First-principles data

compound; space group; system; theory; remark; average volume per atom [Å^3/atom]; lab value
LaInSe2; #4; -; rMS-RPBEl; -; 29; -
RbPtO6I; P312; -0.8% biaxial strain in the (11-20) plane; DFT-PBEsol; -; 16; -
YLuBiO2; #107; -; DFT-PBEsol; -; 19; -
B5N2P2Sb; #160; -; PET-OMat-S (machine-learned potential); -; 11; -
GaAuBi2; #160; at 6 gigapascals; AM05; -; 28; -
InGaAl2N4; #160; biaxial ε∥ = -2.4%, (0001) plane; rSCAN; -; 11; -
MgZn5O6; #164; at 3 gigapascals; PET-OMat-S (machine-learned potential); -; 10; -
InAl3N2Sb2; #8; -; DFT-r2SCAN; -; 20; -
cubic Mn2FeGa; -; biaxial ε∥ = -1%, (001) plane; DFT-HSE06; doubtful; 15; -
CoNi3Si8; Pm-3m; -; DFT-PBEsol; -; 13; -
TiNiSi4; #166; uniaxial strain ε = +1.5% along [11-20]; DFT-HSE06; -; 15; -
CaInAlGe2; #156; -; WC; -; 23; -
BaLaZn3In; P3m1; -; MACE-MPA-0 (machine-learned potential); -; 28; -
AuGeTe4; #12; biaxial ε∥ = -2.4%, (010) plane; MACE-MPA-0 (machine-learned potential); -; 27; -
B19 TiPd; Pmma; +2.4% biaxial strain in the (100) plane; DFT-PBEsol; -; 15; unstrained TiPd (Pm-3m): volume 16.08 Å³/atom (diffraction)
Rb2CaCl2I2; #139; -; SevenNet-0 (machine-learned potential); -; 39; -
Al4NP2As; #160; at 6 gigapascals; DFT-PBEsol; -; 17; -
TiMo2Si2C5; #160; biaxial ε∥ = +2%, (0001) plane; DFT-HSE06; -; 12; -
TiNbCu3Al3; P4mm; -; r²SCAN+rVV10+SOC; -; 14; -
YCrF6; Fm-3m; -; PET-OMat-S (machine-learned potential); -; 18; -
LiAgGa2S4; #121; -; SevenNet-l3i5 (machine-learned potential); -; 21; -
SnGeO4; Pmn21; -; PET-OMat-S (machine-learned potential); -; 11; -
PbSiO4; #20; -; DFT-r2SCAN; -; 15; -
CaZnGa2Al; #119; -; DFT-PBEsol; -; 19; -
AgAu3In8; #221; -; PET-OMAD-S (machine-learned potential); -; 23; -
Co2Al5; #12; -; r²SCAN+rVV10; -; 13; Co2Al5 (P63/mmc): volume 13.67 Å³/atom (diffraction)
CdHgSTe; #6; -; Stillinger-Weber (force field); -; 29; -
NbTaAl; #74; -; OFR2; -; 17; -
Sn2Pb3Se2Te3; R3m; -; r²SCAN+rVV10; -; 31; -
PtPd2; Cmcm; -; r²SCAN-L; -; 15; -
SrCaPt3Zn; #160; -; AM05; -; 19; -
AgZnAsSe4; #82; -; DFT-PBEsol; -; 23; -